First-principles data

1. BaNi3Zn5 (Cmcm): r2SCAN+rVV10 formation energy from the elements -0.13 eV/atom
2. CuBP2Se6 (P1): r2SCAN+rVV10 formation energy from the elements -0.08 eV/atom
3. Cs2AgAs (Cmcm): GGA-PBE formation energy from the elements -0.37 eV/atom
4. ZnMn4O5 (P3m1): r2SCAN+U formation energy from the elements -1.89 eV/atom
5. YPtIn (P-62m), ISPIN = 1: r²SCAN formation energy from the elements -1.13 eV/atom
6. Mn4Si3C (P-43m): r²SCAN formation energy from the elements 0.52 eV/atom
7. TiVCS (P-3m1): r²SCAN formation energy from the elements -1.13 eV/atom
8. RbBeP (C2/m): r2SCAN+rVV10 formation energy from the elements -0.59 eV/atom
9. Li2V3O7 (P1): r²SCAN formation energy from the elements -2.53 eV/atom
10. CsYbBr3 (Pnma): r2SCAN+rVV10 formation energy from the elements -2.18 eV/atom
11. MnBe2P2 (I-42d): r2SCAN+rVV10 formation energy from the elements -0.38 eV/atom
12. Ba(OH)Cl·2H2O (P4/nmm): GGA-PBEsol formation energy from the elements -1.57 eV/atom [measured: BaCl2Ba(OH)2(H2O)4 (phase not stated): formation enthalpy = -3037.6 kJ/mol (298 K)]
13. GdPtSn (Pnma): r²SCAN formation energy from the elements -1.12 eV/atom
14. C2N2S (Cmcm): r2SCAN+D4 formation energy from the elements 0.65 eV/atom
15. PtGeSe (Pca21): r²SCAN formation energy from the elements -0.62 eV/atom
16. MnO(OH)2 (Cm): r2SCAN+U formation energy from the elements -1.44 eV/atom
17. NiB (Pnma): GGA-PBE formation energy from the elements -0.24 eV/atom [measured: NiB (Cmcm): formation enthalpy = -46 kJ/mol (quoted from thermochemical reference data)]
18. Hf6O9N2 (P1): GGA-PBE formation energy from the elements -3.03 eV/atom
19. Na2MnCoP2 (P4/nmm): r²SCAN formation energy from the elements -0.59 eV/atom
20. LiSrSb (Pnma): r²SCAN formation energy from the elements -1.14 eV/atom
21. KHf2Se6 (Immm): r²SCAN formation energy from the elements -1.30 eV/atom
22. ordered Mg0.5Cd0.5S (I-42d): r2SCAN+rVV10 formation energy from the elements -1.21 eV/atom
23. BaMn2N2 (P21/c): r²SCAN formation energy from the elements -0.64 eV/atom
24. ThSe3 (P21/m): r2SCAN+rVV10 formation energy from the elements -1.57 eV/atom
25. GaO(OH) (Cm): r²SCAN formation energy from the elements -1.71 eV/atom [measured: GaO(OH) (Pnma): formation enthalpy = -705.1 kJ/mol (powder, from solubility measurements and heat-capacity entropy)]
26. Ag12Te5S2 (P-3m1): GGA-PBE formation energy from the elements 0.06 eV/atom
27. Na2CoNH2 (Immm): r²SCAN formation energy from the elements -0.08 eV/atom
28. ThNbN3 (R3c): r²SCAN formation energy from the elements -1.59 eV/atom
29. MnSbF7 (Cmcm): r2SCAN+U formation energy from the elements -2.60 eV/atom
30. NaIr4B4 (P42/n): GGA-PBE formation energy from the elements -0.30 eV/atom
31. ilmenite-type MnSnO3 (R-3): GGA-PBE formation energy from the elements -1.48 eV/atom
32. GdAuSb (P63/mmc): r2SCAN+rVV10 formation energy from the elements -0.97 eV/atom